DFT results

[DFT (r2SCAN)] CsYIn₂I₄Br₂ (P1), +2% [001] uniaxial strain (remark: without LO-TO splitting): highest Γ-point phonon frequency = 177 1/cm
[DFT (LDA)] CdHg₃TeSe₃ (Cm): mean atomic volume = 29.4 Å³ per atom
[DFT (LDA)] BaAlGaTe₄ (P-42m): harmonic mean of the directional hole effective masses = 0.280 m_e, Voigt–Reuss–Hill shear modulus = 15.75 GPa, modulus of elasticity (Hill average) = 39.81 GPa, maximum phonon frequency at Γ (simulation cell) = 327.6 1/cm, energy relative to the composition-weighted average of BaAl₂Te₄ and BaGa₂Te₄ in their P4/nbm forms = 1.043 meV atom⁻¹, polycrystalline Poisson's ratio ν (Hill average) = 0.264
[DFT (r2SCAN)] Ca4SiGe (R-3m) (remark: without LO-TO splitting): highest Γ-point phonon frequency = 237 1/cm
[DFT (r2SCAN)] SrIrGe₂ (R-3m), under biaxial strain of +0.75% in the (0001) plane: mean atomic volume = 21.4 Å³ per atom
[DFT-PBEsol] CoPd (P4/mmm): net spin moment = 1.12 μB per atom; vs experimental value: CoPd (alloy, Fm-3m): saturation moment per atom 1.165 μB (magnetic induction)
[hybrid DFT (HSE06)] Nb₂AlSiGe (Imm2): ΔHf = -0.37 eV atom⁻¹
[PET-OMat-S (machine-learned potential)] Ag2ZnPbS4 (I-4): mean atomic volume = 24.3 Å³ per atom